First-principles data

Formula  Symmetry  System  Functional  Volume [Å³/atom]  measured
4H-SiC  P63mc  -  PET-OMAD-S (machine-learned potential)  10.4  SiC (R3m): volume = 10.33 Å³/atom (diffraction)
C40 vanadium disilicide  -  -0.8% uniaxial strain parallel to [11-20]  PBE  12.8  unstrained VSi2 (P6422): volume = 12.82 Å³/atom (diffraction)
CsAlH₄ (cesium alanate)  I-4m2, tetragonal  -  PBE  20.5  -
MgSrLi₂AsPO₈  P3, trigonal  -  MACE-MPA-0 (machine-learned potential)  11.6  -
TaRuPb₂O₆  Pmm2, orthorhombic  -  AM05  12.8  -
WP (tungsten phosphide)  Fm-3m, cubic  -  r2SCAN  15.1  WP (Pnma): volume = 14.39 Å³/atom (diffraction)
β-gallium(III) oxide  -  -0.75% (010) biaxial strain  MACE-MPA-0 (machine-learned potential)  10.8  unstrained Ga2O3 (C2/m): volume = 10.44 Å³/atom (273 K, diffraction)
Ga7AlSb2As6  R3  -  PBE  23.5  -
Ga₃PSb₂  Imm2, orthorhombic  -  PET-MAD-S 1.6 (machine-learned potential)  25.7  -
ZrHfC₂  R-3m, rhombohedral  +1% (0001) biaxial strain  LDA  12.4  -
In₄S₅Se  C2, monoclinic  -  PBE  23.4  -
Mo₂ZrHfN₄  Pmm2, orthorhombic  -2% (001) biaxial strain  PBEsol  10.3  -